{"compound": "MgZnAl", "space_group": "No. 216", "method": "HSE", "V/N [Å3/atom]": 19.7}
{"compound": "HfRh2Ni", "space_group": "No. 123", "method": "SevenNet-l3i5 (machine-learned potential)", "V/N [Å3/atom]": 14.8}
{"compound": "Sc2In2YN5", "space_group": "No. 12", "method": "GGA-PBEsol", "remark": "without LO-TO splitting", "highest optical phonon frequency at Γ [cm^-1]": 576}
{"compound": "ordered In0.75Ga0.25Se0.5S0.5", "space_group": "No. 160", "system": "+1.5% uniaxial deformation along [11-20]", "method": "HSE06+D3(BJ)", "V/N [Å3/atom]": 25.7}
{"compound": "Ti3ZnN2", "space_group": "P63/mmc", "method": "HISS", "V/N [Å3/atom]": 11.7}
{"compound": "Ca3WO6", "space_group": "No. 12", "system": "-1.5% uniaxial deformation along [100]", "method": "DFT-LDA", "calculated energy gap [eV]": 3.09, "observed": "unstrained Ca3WO6 (P21/c): band gap = 3.6 eV (powder, diffuse reflectance)"}
{"compound": "AgIn", "space_group": "No. 141", "method": "r²SCAN", "calculated energy gap [eV]": 0.00}
{"compound": "KCdSbCl6", "space_group": "No. 149", "method": "optPBE-vdW", "VRH shear modulus G [GPa]": 6.43, "Hill Young's modulus EH [GPa]": 17.35, "c11 [GPa]": 35.05, "c12 [GPa]": 21.20, "c13 [GPa]": 13.91}
{"compound": "Pb3S4", "space_group": "Pbam", "method": "r²SCAN", "density [g cm⁻³]": 6.557, "average nearest-neighbor distance ⟨dNN⟩ [angstrom]": 2.704, "cell length a [angstrom]": 7.953, "b [angstrom]": 11.72, "lattice constant c [angstrom]": 4.076, "mean distance between the S site and its first-shell neighbors [angstrom]": 2.896}
{"compound": "PdGe2", "space_group": "Pnnm", "method": "HSE", "ΔHf [eV per atom]": -0.28}
{"compound": "MgWSe4", "space_group": "No. 13", "method": "GGA-PBEsol", "lowest optical phonon frequency at Γ (imaginary shown as negative) [cm^-1]": 33.21}
{"compound": "SrFe2S4", "space_group": "No. 87", "method": "LDA+U", "largest local spin magnetic moment μ_spin [μB]": 3.733}
{"compound": "K2SrMgBi2", "space_group": "No. 115", "method": "mBJ", "remark": "doubtful", "hole conductivity effective mass (directional harmonic mean) [m₀]": 2.192}
{"compound": "FrAu2CuSe2", "space_group": "No. 12", "system": "lattice fixed to that of FrAu2CuS2", "method": "GGA-PBEsol", "remark": "without LO-TO splitting", "highest optical phonon frequency at Γ [cm^-1]": 312}
{"compound": "K2CdSiTe4", "space_group": "No. 121", "system": "[110]–[001] shear strain: +2.4%", "method": "GGA-PBEsol", "remark": "doubtful", "average ε∞": 7.363, "directionally averaged long-wavelength refractive index": 2.713}
{"compound": "HfNbZnIn", "space_group": "No. 99", "method": "PBEsol+DMFT", "calculated energy gap [eV]": 0.00}